Simulation summary

* GeCdSn2SbAs3 (Cm, #8): PBEsol+D3 density of states within about 0.2 eV of the Fermi level 0.260 states/eV per atom
* AgIrZn2 (I-4m2, #119), on the lattice of MgIrZn2: r2SCAN+SOC density of states within about 0.2 eV of the Fermi level 0.422 states/eV per atom, mean Fermi velocity 5.799 10⁵ m/s
* zirconium monotelluride (P4/nmm, #129), -1.2% biaxial strain in the (001) plane: DFT-LDA energy relative to the unstrained cell 4.708 meV/atom, mean in-plane stress, positive in tension -2.763 GPa
* HfCuSi2 (P4/nmm, #129), +2.4% biaxial strain in the (001) plane, other dimensions held: DFT (PBEsol) (remark: without LO-TO splitting) highest zone-center phonon frequency 335 cm-1
* BeZn3Te4 (P-43m, #215), +1.5% biaxial strain in the (111) plane, other dimensions held: HSE06 hybrid DFT calculated smallest direct gap 2.497 eV
* CdSbP (C2, #5), +1.5% uniaxial strain along [100]: MACE-MPA-0 (machine-learned potential) volume 28.0 Å³/atom
* rhodium bromide (C2/m, #12), at 1 GPa: HSE06+D3 lowest optical phonon at the zone centre (negative if imaginary) 78.50 cm⁻¹
* Sr3MgN (Pm-3m, #221): DFT (PBEsol) Drude plasma energy (mean over directions) 3.043 eV, resistivity times mean free path, ρλ (mean over directions) 20.85 10⁻¹⁶ Ω m², Poisson's ratio (Hill average) 0.230, longitudinal speed of sound in a polycrystal 4.454 km/s, transverse speed of sound in a polycrystal 2.639 km/s, elastic Debye temperature 281.1 K
* PdNiCu4 (P4/mmm, #123): HSE06 hybrid DFT calculated band gap 0.00 eV
* BaMoN2 (P4/nmm): PET-MAD-S 1.6 (machine-learned potential) lowest optical phonon at the zone centre (negative if imaginary) -168.9 cm⁻¹
* Al4PAsSb2 (P3m1, #156): r2SCAN meta-GGA formation energy -0.40 eV/atom
* CdInSbS (R3m, #160): DFT (PBEsol) shear modulus (Hill average) 18.00 GPa, Young's modulus (Hill average) 48.02 GPa, elastic constant C11 76.80 GPa, elastic constant C12 35.47 GPa, elastic constant C13 31.22 GPa, elastic constant C33 83.98 GPa
* SrSiAs2 (I-42d, #122): DFT (PBEsol) lowest optical phonon at the zone centre (negative if imaginary) 68.25 cm⁻¹
* GaN (P63/mmc): GFN1-xTB (tight binding) volume 11.3 Å³/atom; vs experiment: GaN (P63mc): volume = 11.52 Å³/atom (diffraction)
* La3LuCu4O4 (I4mm): r2SCAN+D3(BJ) density of states within about 0.4 eV of the Fermi level 0.199 states/eV per atom
* Co7Al (Fm-3m, #225), -1.5% uniaxial strain along [001]: DFT (PBEsol) net magnetic moment 1.20 μB/atom
* Ca3LaFe4C4 (I4mm, #107), -1.5% biaxial strain in the (100) plane: HSE06 hybrid DFT calculated band gap 0.00 eV
* PbN3Cl (P21/m, #11), +1.6% uniaxial strain along [001]: r2SCAN meta-GGA volume 17.3 Å³/atom
* CdIn2SiAsP3 (Cm, #8): DFT (PBEsol) volume 23.7 Å³/atom
* PbSc2RuO6 (R3, #146), -1% biaxial strain in the (0001) plane: DFT-LDA density of states within about 0.2 eV of the Fermi level 0.512 states/eV per atom, spin polarisation near the Fermi level -87.21 %, largest spin moment on one atom 1.367 μB
* NiAg2In (I4/mmm): HISS calculated band gap 0.00 eV
* NaLuO2 (P63/mmc, #194): PET-OMAD-S (machine-learned potential) volume 12.9 Å³/atom
* La2Rh3Au (R-3m, #166): HSE06 hybrid DFT formation energy -0.77 eV/atom
* Rh4PtAl5 (P4/mmm, #123): DFT-LDA (remark: doubtful: it includes the strain energy of another functional's geometry) formation energy -1.06 eV/atom
* ZnAsP (I212121, #24): DFT (PBEsol) volume 19.3 Å³/atom
* HfZrCSb (P-6m2, #187): r2SCAN meta-GGA resistivity from phonons at 300 K (in the basal plane) 21.90 μΩ cm, resistivity from phonons at 300 K (along c) 46.38 μΩ cm, electron-phonon coupling constant λ 0.549, electrons' mean free path at 300 K 5.433 nm
* Ir3Si (I4/mcm, #140): DFT (PBEsol) formation energy -0.41 eV/atom; vs experiment: formation enthalpy = -36.7 kcal/mol (298 K)
* CsMgSb (P4/nmm, #129): DFT-LDA elastic Debye temperature 180.1 K
* NiGaSn (F-43m, #216): DFT (PBEsol) (remark: without LO-TO splitting) highest zone-center phonon frequency 203 cm-1
* KBTiO4 (I-4): r2SCAN meta-GGA volume 14.7 Å³/atom
* BaCa2I6 (R-3m, #166): r2SCAN+rVV10 volume 43.7 Å³/atom
* Ti4PtLi (P4/mmm, #123), -2.4% biaxial strain in the (110) plane: PET-OMat-S (machine-learned potential) energy relative to the unstrained cell 7.449 meV/atom, mean in-plane stress, positive in tension -2.995 GPa